DFT results

When a two-dimensional structure of Cd3ZnSe4 (I-42m, No. 121) (5 layers) is calculated with PBE+D3(BJ), the E_vac − E_VBM is 5.75 eV. When the α-InCuSe2(110) surface (6.2 Å film) is calculated with PBE+D3, the E_vac − E_VBM is 4.96 eV. Experimentally, InCuSe2 (I-42d) has an ionisation energy of 5.65 eV (single crystal, (011) face, photoelectron spectroscopy). We ran PBE0@PBE on the baddeleyite-type NbNO(001) surface (P2_1/c, No. 14) (7.6 Å film) and found that its E_vac − E_VBM is 7.88 eV. When the SnS(010) surface (Pnma, No. 62) (4.0 Å film) is calculated with GGA-PBEsol, the E_vac − E_VBM is 5.19 eV. Experimentally, SnS (Pnma) has an ionisation energy of 4.71 eV (single crystal, 300 K, XPS). When the alpha-Ga2O3(0001) surface (9.1 Å film) is calculated with PBE+D3(BJ), the E_vac − E_VBM is 6.84 eV. We ran rev-vdW-DF2 on a Cr atom occupying a W lattice site in a sheet of WMoSe4 (25% Cr) (remark: doubtful) and found that its E_vac − E_VBM is 5.44 eV. When a sheet of Sb4Ga2Se6Te3 (Cm) (1 layer) is calculated with PBE+D3 (remark: doubtful), the E_vac − E_VBM is 4.73 eV. We ran rev-vdW-DF2 on a sheet of Janus PtSSe (P3m1) (2 layers) (remark: doubtful) and found that its E_vac − E_VBM is 5.90 eV. When the rock-salt PbS(001) surface (Fm-3m, No. 225) (17.5 Å film) is calculated with LDA, the E_vac − E_VBM is 4.57 eV. As measured, PbS (Fm-3m) has an ionisation energy of 5 eV (photoemission threshold). When the zinc-blende ZnO(110) surface (9.7 Å film) is calculated with r²SCAN, the E_vac − E_VBM is 6.09 eV. In experiments on ZnO (P63mc), the ionisation energy is 7.47 eV. We ran GGA-PBE on the ZnSiN2(11-20) surface (R-3m, No. 166) (8.5 Å film) and found that its E_vac − E_VBM is 5.34 eV. When the ilmenite-type NbLiO3(0001) surface (14.2 Å film) is calculated with GGA-PBE, the E_vac − E_VBM is 6.91 eV. We ran LDA on a two-dimensional structure of ZrSSe (P3m1, No. 156) (3 layers) (remark: doubtful) and found that its E_vac − E_VBM is 5.99 eV. When the (100) surface of rutile TiO2 (P42/mnm) (6.9 Å film) is calculated with GGA-PBE, the E_vac − E_VBM is 7.76 eV. In experiments on TiO2 (P42/mnm), the ionisation energy is 8.2 eV ((110) face). We ran optB88-vdW on the (110) surface of zinc-blende SiGe (F-43m) (15.7 Å film, hydrogen-capped) and found that its E_vac − E_VBM is 4.72 eV. When the ZnCd2Te3(11-20) surface (P3m1, No. 156) (6.8 Å film) is calculated with AM05, the E_vac − E_VBM is 5.28 eV. When a two-dimensional structure of ε-InSe (P-6m2, No. 187) (2 layers) is calculated with PBE+D3(BJ), the E_vac − E_VBM is 5.63 eV. We ran LDA on the (10-10) surface of Sc2GaN3 (P-3m1) (5.5 Å film) and found that its E_vac − E_VBM is 5.68 eV. We ran revPBE on the zinc-blende CdTe(110) surface (F-43m, No. 216) (9.3 Å film) and found that its E_vac − E_VBM is 5.24 eV. In experiments on it, the ionisation energy is 5.78 eV ((110) face). When the K2NiF4-type SnBa2O4(001) surface (19.8 Å film) is calculated with LDA, the E_vac − E_VBM is 4.09 eV. We ran GGA-PBEsol on a neutral As-on-Ge antisite (site 1 of 2) in a sheet of GeAsSe (24-atom cell) and found that its E_vac − E_VBM is 4.36 eV. When the (010) surface of orthorhombic MgGeN2 (Pna21) (13.3 Å film) is calculated with PBE+D3, the E_vac − E_VBM is 5.30 eV. When a two-dimensional structure of BiNaCl4 (C2/m, No. 12) (2 layers) is calculated with HSEsol, the E_vac − E_VBM is 8.30 eV. We ran r²SCAN on a sheet of Nb2W3S5Se5 (Cm) (1 layer) (remark: doubtful) and found that its E_vac − E_VBM is 5.73 eV. When a sheet of Ga6Te5S is calculated with GGA-PBE (remark: doubtful), the E_vac − E_VBM is 5.49 eV. We ran HSE06@PBE on a two-dimensional structure of β-GaSe (3 layers) and found that its E_vac − E_VBM is 5.68 eV. Measurements on GaSe (P-6m2) find an ionisation energy of 5.4 eV (ultraviolet photoemission in ultrahigh vacuum). We ran LDA on a sheet of ZnTiO2Cl2 (remark: doubtful) and found that its E_vac − E_VBM is 7.66 eV. We ran r²SCAN on a slab model of the (10-11) surface of Zn2CaSb2 (about 14 Å thick, with Sn for the outermost Zn) and found that its E_vac − E_VBM is 3.90 eV. When the (110) facet of clausthalite (PbSe) (8.6 Å film) is calculated with HSE06@PBE, the E_vac − E_VBM is 5.06 eV. When a two-dimensional structure of AlBN2 is calculated with HSE, the E_vac − E_VBM is 6.16 eV. We ran SCAN on the SnBeAs2(11-20) surface (R3m, No. 160) (8.0 Å film) and found that its E_vac − E_VBM is 5.11 eV. When the AlGaSb2(11-20) surface (R3m, No. 160) (8.8 Å film) is calculated with GGA-PBE, the E_vac − E_VBM is 4.70 eV.